First-principles data

[MS1] GeS2 (Pnnm): volume = 22.8 Å³ per atom [experiment: GeS2 (I-42d): volume 22.88 Å³/atom (diffraction)]
[PET-OMat-S (machine-learned potential)] Ni3S (No. 63), (001)-plane biaxial strain: +4.5%, cell clamped out of plane: energy relative to the unstrained cell = 55.28 meV/atom, mean in-plane stress, positive in tension = 14.52 GPa